Computed values

crystal; symmetry; theory; remark; volume [Å³ per atom]; expt.
hexagonal LiMgCo12P8; P-6m2; PET-OMat-S (machine-learned potential); -; 11.3; -
orthorhombic Ge2ScBi3Se4Te4; Pmm2; MACE-MPA-0 (machine-learned potential); -; 30.8; -
orthorhombic CuInHfO4; Imma; r²SCAN; doubtful: a reported test of magnetic order or of stability may not show what is said of it; 12.1; -
tetragonal Mg2PbP2; P-4m2; MACE-MPA-0 (machine-learned potential); -; 22.1; -
orthorhombic Pb4Hf2TiSnO12; Imm2; PBE; -; 14.2; -
rhombohedral ordered Sn0.25Si0.75C; R3m; GFN1-xTB (tight binding); -; 11.7; -
rhombohedral Y2Ni2BiSb; R3m; PBEsol; -; 21.1; -
Ga6Al2In4As3Sb9; Cm; PET-OMat-S (machine-learned potential); -; 30.4; -
PbCaZrTiO6; I-4; LDA; -; 12.2; -
hexagonal niobium(IV) oxide; P63/mmc; LDA; -; 11.9; NbO2 (I41/a): volume 11.69 Å³/atom (diffraction)
rhombohedral ordered Al0.75Ga0.25H3; R-3m; AM05; -; 12.1; -
monoclinic HfSSe; C2/m; PET-OMat-S+D3(BJ) (machine-learned potential); -; 23.1; -
monoclinic ordered ZrSe1.5S0.5; Cm; PET-OMAD-S+D3(BJ) (machine-learned potential); -; 22.1; -
Cd4SeS3; P-43m; PET-OMat-S+D3(BJ) (machine-learned potential); -; 26.0; -
trigonal PdCrSb2; P-3m1; PBEsol; -; 20.0; -
Cd3ZnTeSe3; Amm2; PBEsol; -; 28.1; -